Calculated properties

Au3Ge in Pm-3m by HSE06 (remark: doubtful) -> average Fermi velocity 10.55 10⁵ m/s
WRuIr2 in I4/mmm by r2SCAN -> electronic density of states near the Fermi level (within about 0.2 eV) 0.630 states/eV per atom, average Fermi velocity 4.776 10⁵ m/s, Drude ħω_p (rms average over x, y and z) 5.867 eV, Drude plasma frequency for light polarized in the basal plane 5.472 eV, unscreened plasma frequency along c 6.587 eV, ⟨ρλ⟩ (orientational average) 8.654 10⁻¹⁶ Ω m²
ZrAgGa2 in P4/mmm, (001)-plane biaxial strain: +1.5% by LDA -> electronic density of states near the Fermi level (within about 0.2 eV) 0.342 states/eV per atom, average Fermi velocity 6.442 10⁵ m/s, energy difference ΔE with respect to the unstrained lattice 4.031 meV/atom, ⟨σ_∥⟩ (tension positive) 2.563 GPa
AgCuGa2O4 in P-6m2 by HSE06 -> calculated electronic band gap 1.69 eV
NaCuZnSnSe4 in I-4 by PET-MAD-S 1.6 (machine-learned potential) -> lowest zone-centre optic mode frequency (negative when imaginary) 50.00 cm^-1
ZnAl3 in C2/m by BEEF-vdW (remark: without LO-TO splitting) -> highest optical phonon frequency at Γ 307 cm^-1
Pd4Se in P-42_1c by r2SCAN+SOC -> volume 15.8 Å³ per atom
Na2LiInBr6 in R3 by LDA -> harmonic mean of the directional hole effective masses 1.339 m_e
Ca4TeO3 in Pm-3m by HSE06 -> calculated electronic band gap 3.52 eV
CsRb7Te4 in Pm by PBEsol -> harmonic mean of the directional hole effective masses 1.324 m_e, G_VRH 4.27 GPa, E_VRH 11.43 GPa, maximum zone-centre phonon frequency ω_max of the modelled cell 101.5 cm^-1, energy of mixing ΔE_mix (reference states: Cs2Te and Rb2Te, both in space group Pnma) 7.872 meV/atom, Voigt-Reuss-Hill Poisson ratio ν_VRH 0.340
NbRu2In in I4/mmm by PBEsol+DMFT -> long-time d-shell moment in the paramagnet (maximum over sites) 0.000 μ_B, largest instantaneous d-electron local moment 1.651 μ_B
ordered HfS0.5Se1.5 in P-3m1 by SOGGA11 -> calculated electronic band gap 0.74 eV; vs measured: HfS0.5Se1.5 (alloy, P-3m1): band gap = 1.35 eV (300 K, optical absorption edge)